Calculated properties

crystal & space group & case & functional & remark & mean atomic volume [Å³ per atom] & experiment \\
\hline
Zn6S2TeSe3 & P1 & - & Stillinger-Weber (force field) & - & 23 & - \\
Ni2Si3 & P63/mmc & - & DFT-HSE06 & - & 13 & - \\
ordered GaBr0.75Cl0.25 & Cm & - & PET-MAD-S 1.6+D3(BJ) (machine-learned potential) & doubtful: it relaxed to a cell whose proportions differ from the given one's by over 8% & 28 & - \\
silver aluminum ditelluride (AgAlTe2) & Pmn21 & - & SCAN+rVV10 & - & 30 & AgAlTe2 (I-42d): volume 29.31 Å³/atom (diffraction) \\
Be5Zr & P6/mmm & - & rSCAN & - & 10 & - \\
ScRbO2 & R-3m & - & DFT-r2SCAN & - & 17 & ScRbO2 (P63/mmc): volume 14.63 Å³/atom (diffraction) \\
VCrB & Ima2 & - & DFT (LDA) & - & 9 & - \\
BeCd4S5 & I-4 & at 0.5 GPa & optB88-vdW & - & 23 & - \\
HfCuSn & P-6m2 & - & r2SCAN-L & - & 19 & - \\
Ag2CdSiS2Te2 & Fmm2 & - & DFT-r2SCAN & - & 27 & - \\
GaBP2 & P-4m2 & +2.4% biaxial strain in the (110) plane & DFT-PBEsol & - & 16 & - \\
Hf3Ge & Pm-3m & - & DFT-r2SCAN & - & 20 & - \\
ordered Cd0.6Hg0.4Se0.2Te0.8 & R3m & -0.8% biaxial strain in the (10-10) plane & DFT-r2SCAN & - & 34 & - \\
SrLaAuGa & F-43m & - & DFT (LDA) & - & 25 & - \\
strontium dioxide (SrO2) & Cmcm & - & DFT-r2SCAN & - & 17 & SrO2 (I4/mmm): volume 13.76 Å³/atom (diffraction) \\
ordered Nb0.5Ta0.5Al3 & P4/mmm & - & PET-MAD-S 1.6 (machine-learned potential) & - & 16 & - \\